First-principles data

AgAuInY$_3$ (I4/mmm)
functional: HSE06
volume: 24.6 Å³ per atom

Li$_2$SeSnSrTe$_3$ (Cm)
functional: LDA
volume: 28.1 Å³ per atom

β-PtO2 (Pnnm)
functional: HSE06
volume: 10.6 Å³ per atom

Al2SiO5 (Cmcm)
functional: r2SCAN
volume: 9.2 Å³ per atom
lab value: Al2SiO5 (P-1): volume = 9.19 Å³/atom (diffraction)

ordered PbGe$_{0.5}$Sn$_{0.5}$ (Pmm2)
functional: PBEsol
volume: 34.8 Å³ per atom

BaF$_6$Si (Fm$\bar{3}$m)
functional: r2SCAN+D3(BJ)
volume: 19.5 Å³ per atom
lab value: BaF6Si (R-3m): volume = 13.08 Å³/atom (diffraction)

PtSnSe (Pca21)
functional: PET-MAD-S 1.6 (machine-learned potential)
volume: 21.1 Å³ per atom

ZnTlAlSe3Te (P1), -1% biaxial strain in the (001) plane
functional: B3LYP
volume: 29.5 Å³ per atom

HfNbP (P-62m)
functional: PET-MAD-S 1.6 (machine-learned potential)
volume: 16.7 Å³ per atom

MgPbS$_2$ (R$\bar{3}$m)
functional: PET-OMat-S (machine-learned potential)
volume: 22.3 Å³ per atom

Cu2S (P43212)
functional: HSE06
volume: 15.1 Å³ per atom
lab value: volume = 15.02 Å³/atom (diffraction)

zincblende MgTe
functional: optB88-vdW
volume: 33.9 Å³ per atom
lab value: MgTe (P63mc): volume = 33.00 Å³/atom (diffraction)